crystal	symmetry	case	method	remark	result	expt.
vanadium	Im$\bar{3}$m, #229	-	RPBE	-	V/N 13.9 A^3/atom	volume = 13.78 Å³/atom (diffraction)
Cd2 O4 Pb1 Zn1	Amm2, #38	at 6 GPa	LDA	-	V/N 12.6 A^3/atom	-
Fe1 In1 O3	P6$_{3}$/mmc, #194	(0001) in-plane biaxial strain of -3%	PBEsol	-	density of states N(E) averaged over approximately E$_{F}$ ± 0.2 eV 0.609 states/eV per atom; spin polarisation of the electronic states near the Fermi level -82.54 %; maximum site-projected spin moment 2.223 μB; energy difference ΔE with respect to the unstrained lattice 19.97 meV/atom; average in-plane normal stress (+ tensile, − compressive) -9.872 GPa	-
Al2 Ba1	Fd$\bar{3}$m, #227	-	r2SCAN	-	V/N 25.7 A^3/atom	-
L12 Pt$_{3}$Sn	Pm$\bar{3}$m, #221	(110) in-plane biaxial strain of -0.75%	PBE	-	computed bandgap energy 0.00 eV	-
GaAlP2	Pmn21	+3% biaxial strain in the (001) plane	PBEsol	-	distance from Al to its farthest first-shell neighbor 2.393 Å; strain perpendicular to the (001) plane -3.001 %	-
K1 Li1 Nb1 O6 Sb1	R3, #146	-	PBE	-	E$_{form}$ -1.99 eV per atom	-
As2 Br2 Ga1 Ta1	Pm, #6	-	PBE+D3(BJ)	-	V/N 22.9 A^3/atom	-
Hf1 N3 Ti1 Zr1	P3m1, #156	ε$_{biax}$ = +2.4% in the (0001) plane, all other strains zero	r2SCAN	-	computed bandgap energy 0.00 eV	-
As1 H1 Mg2	P4/mmm, #123	-	PBE	-	density of states N(E) averaged over approximately E$_{F}$ ± 0.2 eV 0.089 states/eV per atom; arithmetic mean of the Voigt and Reuss shear moduli 38.96 GPa; E$_{Hill}$ 95.54 GPa; c$_{11}$ 112.9 GPa; c$_{12}$ 45.81 GPa; c$_{13}$ 15.10 GPa	-
Co2 Sn2 Th1	P4/nmm, #129	AFM, alternating (110) planes	r2SCAN	-	magnetic moment 0.06 Bohr magnetons per atom	-
Mo4 S1 Se7	P3m1, #156	(0001) in-plane biaxial strain of -1.6%	PBE+D3(BJ)	-	lattice parameter a 3.209 Å; c 25.46 Å; ρ 7.085 g/cc; nearest-neighbor distance averaged over all atoms 2.497 Å; shortest bond length from Se to its first coordination sphere 2.515 Å; distance from Se to its farthest first-shell neighbor 2.523 Å	-
MgGe2PbO5	P3m1	-	r2SCAN	doubtful: it includes the strain energy of another functional's geometry	E$_{form}$ -1.11 eV per atom	-
C6 Nb5 Ta1	P$\bar{6}$, #174	(0001) in-plane biaxial strain of +1%	SevenNet-0 (machine-learned potential)	-	energy difference ΔE with respect to the unstrained lattice 2.911 meV/atom; average in-plane normal stress (+ tensile, − compressive) 3.752 GPa	-
ilmenite-type magnesium metagermanate	R$\bar{3}$, #148	-	SevenNet-l3i5 (machine-learned potential)	-	V/N 10.1 A^3/atom	volume = 9.67 Å³/atom (diffraction)
2H-gallium(III) phosphide	-	-	PBE	-	computed minimum direct band gap 1.279 eV	GaP (P63mc): band gap = 2.19 eV (nanostructure, film, 10 K, photoluminescence excitation)
Cr2 Hf1 N4 Zr1	Cmmm, #65	(001) in-plane biaxial strain of -3%	PBE	-	V/N 10.3 A^3/atom	-
tin(II) sulfide	P6$_{3}$/mmc, #194	-	LDA	-	E$_{form}$ -0.45 eV per atom	SnS (Pnma): formation enthalpy = -100 kJ/mol (298 K)
rocksalt indium(III) nitride	-	-	SevenNet-l3i5 (machine-learned potential)	-	bulk modulus K 154 GPa	bulk modulus = 163 GPa (rock-salt, high-pressure phase, zero-pressure value, energy-dispersive XRD)
Bi1 La2 O6 Sc1	Fm$\bar{3}$m, #225	-	PBE	-	computed bandgap energy 0.41 eV	-
Ca2 F1 Sb1	P4/mmm, #123	-	SevenNet-0 (machine-learned potential)	-	E$_{form}$ -2.05 eV per atom	-
CuIn	R-3m	at 5 GPa	LDA	-	V/N 15.9 A^3/atom	-
TaVO5	Pm	at 9 GPa	LDA	-	V/N 10.9 A^3/atom	TaVO5 (Pnma) at ambient pressure: volume = 16.19 Å³/atom (diffraction)
Ba1 Co1 O1 Se1	Cmcm, #63	(001) in-plane biaxial strain of +2.4%	PBE	-	magnetic moment 0.75 Bohr magnetons per atom	-
MoTaN2	P-6m2	-	LDA	-	ρ 12.61 g/cc; nearest-neighbor distance averaged over all atoms 2.162 Å; lattice parameter a 2.919 Å; c 5.440 Å; average nearest-neighbor distance at the 6-coordinate Mo site 2.158 Å	-
Au1 Ni1 Pd1 Sn1	P3m1, #156	(11$\bar{2}$0) in-plane biaxial strain of -2%	PET-OMat-S (machine-learned potential)	-	V/N 18.4 A^3/atom	-
cubic PZO	Pm$\bar{3}$m, #221	-	PBEsol	-	V/N 14.1 A^3/atom	PbZrO3 (Pbam): volume = 14.27 Å³/atom (100 K, diffraction)
As1 Cl1 Hg2	P3m1, #156	-	LAK	-	density of states N(E) averaged over approximately E$_{F}$ ± 0.2 eV 0.157 states/eV per atom	-
As1 O6 Pb1 Sb1	P$\bar{3}$1c, #163	(0001) in-plane biaxial strain of +1.2%	HSE06@PBE	-	computed minimum direct band gap 3.371 eV	-
Br1 Cl2 Cs1 Sr1	P4/mmm, #123	-	PET-MAD-S 1.6 (machine-learned potential)	without LO-TO splitting	top zone-centre optical mode 243 cm⁻¹	-
Ga4 S2 Se1 Te1	P3m1, #156	(0001) in-plane biaxial strain of +0.5%	rVV10	-	strain perpendicular to the (0001) plane -0.354 %	-
Ag2In	P63/mmc	-	r2SCAN	-	ρ 9.571 g/cc; nearest-neighbor distance averaged over all atoms 2.806 Å; lattice parameter a 4.781 Å; c 5.795 Å; first-shell ⟨d⟩ at the Ag site 3.039 Å	-